First-principles data

Task: estimate the LDA result for HfNi5 [Cmmm, no. 65] (remark: doubtful: the average over energy may be far from the value at the Fermi level itself, and can even change the other way).
Answer: density of states within about 0.2 eV of the Fermi level 1.017 states/eV per atom

Q: What does r2SCAN+D3(BJ)-ATM give for wurtzite CdS [P6_3mc, no. 186] (+1% axial strain in the [0001] direction) (remark: without LO-TO splitting)?
A: The top optical phonon is 299 cm-1.
Experimentally, CdS (F-43m) has a highest zone-centre phonon of 246 cm⁻¹ (film, 4.1 nm, 100 K, in situ resonant Raman).

Task: estimate the PBEsol result for MnSn [P2_13, no. 198].
Answer: volume 16.4 Å³/atom

Q: What does AFQMC give for Mg2SeTe [R3m]?
A: The cohesive energy is 3.303 eV/atom.

Q: What does PBEsol give for SnPb3SeTe3 [R3m] (remark: doubtful: the gap is so narrow that the bands may be inverted)?
A: The mean electron mass is 0.11 m_e.

Task: estimate the optB88-vdW result for YB2C2 [P4/mbm, no. 127].
Answer: calculated band gap 0.00 eV
Experiment gives it a band gap of 0 eV (a metal, no gap).

Task: estimate the r2SCAN result for SnGeSi2O8 [C2/m, no. 12].
Answer: hole mass (harmonic mean over directions) 1.334 m_e

Q: What does r2SCAN give for Li3TaO4 [C2/m, no. 12] (remark: doubtful: two programs disagree under PBEsol)?
A: The static permittivity is 35.3.

Q: What does r2SCAN+rVV10 give for Rb2GeF4Br2 [I4/mmm, no. 139] (biaxially strained by +2.25% in the (100) plane)?
A: The volume is 24.9 Å³/atom.

Task: estimate the r2SCAN result for thortveitite (Sc2Si2O7) (biaxially strained by -1.2% in the (001) plane).
Answer: longest distance from O to its first shell of neighbours 1.631 Å and strain normal to the (001) plane 1.193 %

Task: estimate the rMS-RPBEl result for CuInSe2 [P-4m2].
Answer: volume 25.1 Å³/atom
In the lab, CuInSe2 (I-42d) shows a volume of 24.30 Å³/atom (293 K, diffraction).

Q: What does HSE06 give for Ga5AlP4Sb2 [Pmm2, no. 25]?
A: The calculated band gap is 1.01 eV.

Q: What does r2SCAN give for ordered Si0.5Ge0.5 [Pmma, no. 51]?
A: The volume is 21.3 Å³/atom.

Q: What does LDA give for LaNi2P2 [I4/mmm, no. 139] (under 7.5 GPa pressure)?
A: The density of states within about 0.2 eV of the Fermi level is 0.347 states/eV per atom.

Task: estimate the PBEsol result for TaNbGe2Si2 [C2/m].
Answer: energy of formation -0.41 eV/atom

Task: estimate the r2SCAN result for KNaZn2Sb2 [P-3m1].
Answer: volume 28.4 Å³/atom